GGA-PBE predicts that Zr3Sn (space group Fm-3m) (remark: without LO-TO splitting) has a top zone-centre optical mode of 174 cm-1.
GGA-PBE gives ScGaN2 (space group R3m) (remark: without LO-TO splitting) a top zone-centre optical mode of 619 cm-1.
LDA predicts that CsPbClBr2 (space group P4/mmm) (remark: without LO-TO splitting) has a top zone-centre optical mode of 175 cm-1.
PET-OMat-S (machine-learned potential) predicts that Co2OTe (space group P3m1) (remark: doubtful: it relaxed to a cell whose proportions differ from the given one's by over 8%; without LO-TO splitting) has a top zone-centre optical mode of 465 cm-1.
PET-MAD-S 1.6 (machine-learned potential) gives HgZn2S3 (space group P3m1) (remark: without LO-TO splitting) a top zone-centre optical mode of 338 cm-1.
GGA-PBEsol predicts that InAlPAs (space group R3m) (biaxial ε_∥ = +1%, (0001) plane) (remark: without LO-TO splitting) has a top zone-centre optical mode of 365 cm-1.
MACE-MPA-0 (machine-learned potential) predicts that Ir3Pb (space group Pm-3m) (remark: without LO-TO splitting) has a top zone-centre optical mode of 138 cm-1.
As measured, GaSb (F-43m) has a highest zone-centre phonon of 226 cm⁻¹ (by Raman scattering, on a bulk sample). PBE+SOC predicts that gallium antimonide (in the unit cell of GaBi) (remark: without LO-TO splitting) has a top zone-centre optical mode of 177 cm-1.
GGA-PBEsol predicts that LaAuAl3 (space group I4mm) (P = 3 GPa) (remark: without LO-TO splitting) has a top zone-centre optical mode of 367 cm-1.
When unstrained ZnO (P63mc) is measured, the highest zone-centre phonon is 551.7 cm⁻¹ (single crystal, 10 K, inelastic neutron scattering). PET-MAD-S 1.6 (machine-learned potential) gives zinc oxide (uniaxially strained by +2% along [11-20], zero transverse strain) (remark: without LO-TO splitting) a top zone-centre optical mode of 529 cm-1.
r²SCAN predicts that YAlN2 (space group R-3m) (remark: without LO-TO splitting) has a top zone-centre optical mode of 696 cm-1.
MACE-MPA-0 (machine-learned potential) gives Li2ZnOSe (space group P4/mmm) (remark: without LO-TO splitting) a top zone-centre optical mode of 497 cm-1.
GGA-PBEsol gives lead zirconate (space group Amm2) (P = 6 GPa) (remark: without LO-TO splitting) a top zone-centre optical mode of 601 cm-1.
In the lab, unstrained HgSe (F-43m) shows a highest zone-centre phonon of 132 cm⁻¹ (far-infrared reflectivity). Stillinger-Weber (force field) predicts that zinc blende mercury selenide (space group F-43m) (biaxial ε_∥ = -1.2%, (001) plane) (remark: without LO-TO splitting) has a top zone-centre optical mode of 219 cm-1.
GGA-PBEsol gives TlSrHg2 (space group Fm-3m) (in the unit cell of NaSrHg2) (remark: without LO-TO splitting) a top zone-centre optical mode of 105 cm-1.
MACE-MPA-0 (machine-learned potential) predicts that NbWV2O8 (space group P2/m) (remark: doubtful: it relaxed to a cell whose proportions differ from the given one's by over 8%; without LO-TO splitting) has a top zone-centre optical mode of 776 cm-1.